DFT results

Formula, Space group, Theory, Remark, Result, measured
BaO8P2Re, C2/m, r2SCAN meta-GGA, -, largest atomic magnetic moment 1.43 μ_B; magnetization 0.00 T; energy of the lowest non-ferromagnetic order relative to the ferromagnetic state -19 meV per magnetic atom, -
GaPt3, P4/mbm, GGA-PBE, -, density 17.71 g/cm3; decomposition energy (negative if stable) -39 meV per atom; E_coh 5.25 eV per atom; total density of states (TDOS) at EF 0.58 per eV per atom, -
F6NiPd, Fm-3m, r²SCAN+U, -, energy of antiparallel relative to parallel spins with identical cell and atomic positions -29.0 meV per magnetic atom; Δ(E_↑↓ − E_↑↑) per 1% increase in cell volume 1.70 meV per magnetic atom; volume change on going from antiparallel to parallel spin order 0.25 %; local moment size ratio mFM/m_AFM 1.08; −Δ(EFM − E_AFM)/(EFM − E_AFM) for a 1% volume increase 5.9 %; energy difference EFM − E_AFM at the same geometry 29 meV per magnetic atom, -
Ba2MoO6Re, Fm-3m, r²SCAN+U, -, average volume per atom 13.5 Å^3/atom, -
NaMn3ZnAs3, R-3m, r2SCAN meta-GGA, the magnetic order is undecided, largest atomic magnetic moment 4.35 μ_B; magnetization 0.00 T; unsigned degree of spin polarisation at EF 4 %; energy of the lowest non-ferromagnetic order relative to the ferromagnetic state -265 meV per magnetic atom, -
Mo3O8Sn2, P3m1, HSE06 hybrid DFT, -, theoretical band gap Eg 1.90 eV, -
CoFeO6Sr2, R-3m, r2SCAN meta-GGA, -, largest atomic magnetic moment 2.71 μ_B; magnetization 0.51 T; unsigned degree of spin polarisation at EF 100 %; energy of the lowest non-ferromagnetic order relative to the ferromagnetic state 9 meV per magnetic atom, "SrFe0.5Co0.5O3 (alloy, Pm-3m): saturation moment per atom = 0.604 μB"
KNaSO4, Cc, r2SCAN meta-GGA, -, heat of formation -1.98 eV per atom, -